Q: What does PBEsol give for the titanium niobium nitride Ti3NbN4 (Cmmm)?
A: The E_form is -1.74 eV/atom.

Task: estimate the r2SCAN result for Ba2SbTaO6 (P4/mmm).
Answer: density of electronic states g(E) within roughly 0.2 eV on either side of the Fermi level 0.095 states/eV per atom

Q: What does PBE+U give for the sodium nickel zinc oxide Na2Ni4Zn2O7 (P42nm)?
A: The magnetic moment per atom is 0.00 Bohr magnetons per atom.

Task: estimate the LDA result for SrSiCO (P3m1).
Answer: volume 16.6 Å^3/atom

Task: estimate the PBE result for YInGeSiO7 (P1) (+1% biaxial strain in the (001) plane).
Answer: volume 13.5 Å^3/atom

Q: What does PBEsol give for Mg3Cd3SSe5 (P3m1)?
A: The electron effective mass m* is 0.14 m_0.

Q: What does PBE give for Ni6ScAsP3 (P-6m2)?
A: The density of electronic states g(E) within roughly 0.4 eV on either side of the Fermi level is 0.562 states/eV per atom.

Q: What does SCAN give for the barium tantalum oxide BaTaO3 (Pm-3m) (remark: doubtful)?
A: The density of electronic states g(E) within roughly 0.2 eV on either side of the Fermi level is 0.232 states/eV per atom.

Q: What does r2SCAN+rVV10 give for the niobium molybdenum selenide NbMoSe4 (P-6m2)?
A: The density of electronic states g(E) within roughly 0.2 eV on either side of the Fermi level is 0.441 states/eV per atom.

Q: What does PBE give for Hg2ZnSe3 (C2)?
A: The B_0 is 15 GPa.

Q: What does PET-OMat-S (machine-learned potential) give for the manganese tin tantalum oxide MnSnTa2O8 (C2/m) (under biaxial strain of +2.4% in the (100) plane)?
A: The strain energy E_s is 6.426 meV atom⁻¹ and the mean in-plane stress σ_∥ (positive = tensile) is 2.758 GPa.

Task: estimate the PBEsol result for the aluminum indium phosphide Al3InP4 (P-43m) (under biaxial strain of -0.5% in the (001) plane).
Answer: hole effective mass (harmonic mean over directions) 0.358 m_0, strain energy E_s 0.404 meV atom⁻¹ and mean in-plane stress σ_∥ (positive = tensile) -0.583 GPa

Task: estimate the PBEsol result for the silver copper palladium antimonide AgCuPdSb (F-43m).
Answer: volume 16.4 Å^3/atom

Q: What does PBEsol give for the titanium nickel aluminum antimonide Ti2Ni2AlSb (R3m) (+1.6% (0001) biaxial strain, out-of-plane dimension fixed)?
A: The computed E_g (direct) is 0.506 eV.

Q: What does PBE give for Zn3HgSe2Te2 (P3m1)?
A: The B_0 is 45 GPa.

Q: What does PBEsol give for the lead tin oxide PbSnO3 (I4/m) (under biaxial strain of -2% in the (001) plane)?
A: The volume is 16.6 Å^3/atom.
In the lab, unstrained PbSnO3 (Fd-3m) shows a volume of 15.39 Å³/atom (diffraction).

Task: estimate the PBEsol result for MoNbCN (P3m1) (under uniaxial strain of +0.5% in the [0001] direction).
Answer: density of electronic states g(E) within roughly 0.2 eV on either side of the Fermi level 0.379 states/eV per atom, average Fermi velocity 3.399 10⁵ m/s, strain energy E_s 0.378 meV atom⁻¹ and uniaxial stress (tension positive) 2.798 GPa

Task: estimate the MACE-MPA-0 (machine-learned potential) result for TaSbO5 (Pm) (remark: doubtful).
Answer: volume 14.2 Å^3/atom

Q: What does PBEsol give for the lithium copper chloride LiCuCl2 (P4/mmm)?
A: The electron effective mass m* is 0.29 m_0.

Task: estimate the rigid-ion Morse (force field) result for monoclinic ZrO2 (P21/c).
Answer: volume 11.8 Å^3/atom
In experiments on ZrO2 (P21/c), the volume is 11.72 Å³/atom (diffraction).

Task: estimate the PBEsol result for the lanthanum antimonide LaSb2 (Cmcm) (under biaxial strain of -0.5% in the (001) plane).
Answer: volume 28.2 Å^3/atom

Task: estimate the HSE06@PBE result for a 2D sheet of ZrSSe (under an in-plane biaxial strain of -1.5%).
Answer: electron affinity 4.73 eV

Q: What does WC give for alpha-B (R-3m)?
A: The computed E_gap is 1.34 eV.
Experimentally, B (β-rhombohedral, R-3m) has a band gap of 1.5 eV (approximate).

Task: estimate the rigid-ion Morse (force field) result for TiSi2O6 (C2) (-1.5% biaxial strain in the (001) plane).
Answer: volume 14.0 Å^3/atom

Task: estimate the PW91 result for the hafnium silicide HfSi (Cmmm).
Answer: volume 17.9 Å^3/atom
Measurements on HfSi (Pnma) find a volume of 16.97 Å³/atom (diffraction).

Q: What does PBE give for the magnesium cadmium zinc oxide MgCd2ZnO4 (P3m1) (under biaxial strain of -1.5% in the (11-20) plane)?
A: The volume is 14.4 Å^3/atom.

Task: estimate the SevenNet-l3i5 (machine-learned potential) result for the Fe-Ru-Cd compound Fe2RuCd (Fm-3m).
Answer: softest optical mode frequency at q = 0 (negative if unstable) 59.32 cm⁻¹

Task: estimate the r2SCAN result for 6H-ZnS (P63mc) (started as P63mc (form 2)).
Answer: total energy with respect to the P63mc structure (form 1) -0.22 meV atom⁻¹

Task: estimate the PBE0 result for SnGeSeTe (P4mm) (+3% uniaxial strain along [100]) (remark: doubtful: the step to a band edge, which was taken from another method's bands, may not hold here).
Answer: computed E_g (direct) 0.856 eV

Q: What does LDA give for the mercury iodide HgI (P63mc) (remark: doubtful: it includes the strain energy of another functional's geometry)?
A: The energy relative to the I4/mmm phase is 286.1 meV atom⁻¹.

Task: estimate the HSE06 result for the silver gold scandium oxide AgAuSc2O4 (P-6m2).
Answer: computed E_g (direct) 2.975 eV

Q: What does PBE give for theta-TaN (P-6m2)?
A: The softest optical mode frequency at q = 0 (negative if unstable) is 509.3 cm⁻¹.